Within PBE+D3(BJ), a Sn-for-In substitution (Sn$_\text{In}$) in trigonal Ga3 In1 S1 Se3 (P3m1) (1 in 4) is found to have a ΔE$_{sub}$ of 1.08 eV. The (11$\bar{2}$0) face of rhombohedral Mg1 N2 Si1 (R$\bar{3}$m) (5.7 Å film) was studied in PET-MAD-S 1.6 (machine-learned potential), where its E$_{surf}$ equals 1.87 J m⁻². Within DFT-PBEsol, MnVInB2 (C2/m) is found to have a cell volume per atom of 10.7 Å^3/atom. Within DFT-PBE, rhombohedral Ba1 C1 Cl1 Hf1 (R3m) is found to have an a-axis length of 3.575 angstrom, a c-axis length of 22.70 angstrom, a calculated density of 7.202 g/cc, an average nearest-neighbor distance ⟨d$_{NN}$⟩ of 2.551 angstrom and a shortest nearest-neighbor distance of 2.227 angstrom. Within DFT-PBE, orthorhombic Ge1 O6 Sn1 Zn2 (Ima2) is found to have a calculated density of 4.374 g/cc, an average nearest-neighbor distance ⟨d$_{NN}$⟩ of 1.870 angstrom, an a-axis length of 5.898 angstrom, a cell parameter along the b axis of 10.15 angstrom, a c-axis length of 10.61 angstrom and a mean Ge–neighbor distance (4 nearest neighbors) of 1.769 angstrom. Within DFT-PBEsol, N substituting for O (site 2 of 3) in Ru3PtO8 (Cmmm) (6.25% N) (remark: doubtful: the average over energy may be far from the value at the Fermi level itself, and can even change the other way) is found to have an electronic DOS in a window of about ±0.4 eV centered on the Fermi energy of 0.520 states/eV per atom. Measurements on Lu2O3 (I213) find a volume of 13.94 Å³/atom (diffraction). Lu2O3 (R-3c) was studied in MACE-MPA-0+D3(BJ) (machine-learned potential), where its cell volume per atom equals 13.3 Å^3/atom. orthorhombic B3 N1 P2 (Imm2) was studied in DFT (r2SCAN), where its cell volume per atom equals 9.6 Å^3/atom. The (010) face of monoclinic Ge1 N4 Si2 (P2$_{1}$/m) (7.4 Å film) was studied in DFT-PBE, where its electron affinity χ equals 4.67 eV. A (110) film of CoAl (about 10 Å thick, with Pt for the outermost Al) was studied in r²SCAN+rVV10, where its net spin moment equals 0.64 μB/atom. Within PBE+D3(BJ), rhombohedral Ca1 Ge1 Si1 (R3m) is found to have an electronic DOS in a window of about ±0.2 eV centered on the Fermi energy of 0.192 states/eV per atom and a Fermi velocity averaged over the Fermi surface of 4.264 10⁵ m/s. Within DFT (r2SCAN), a (001)-oriented slab of Au (about 12 Å thick, with Ta for the outermost Au) is found to have a theoretical bandgap of 0.00 eV. The (100) face of tetragonal Al2 As1 P1 (P$\bar{4}$m2) (13.9 Å film) was studied in DFT (LDA), where its theoretical bandgap equals 0.86 eV. The (110) face of zinc-blende InSb (9.2 Å film) was studied in DFT (r2SCAN), where its average nearest-neighbor distance ⟨d$_{NN}$⟩ equals 2.826 angstrom, its slab thickness d between the centres of the outermost atoms equals 7.580 angstrom and its shortest nearest-neighbor distance equals 2.814 angstrom. The neutral N self-interstitial (N$_\text{i}$) in orthorhombic C1 N1 Zr2 (Pmmm) (under +3% of biaxial strain in the (100) plane ({110} on the underlying cubic axes), 32-atom cell, from the pure elements) was studied in PET-OMAD-S (machine-learned potential), where its defect formation energy equals 1.64 eV. A two-dimensional crystal of monoclinic Mo1 Se1 Te1 (Cm) (1 layer) was studied in vdW-DF (remark: doubtful), where its valence band maximum below the vacuum level equals 4.76 eV.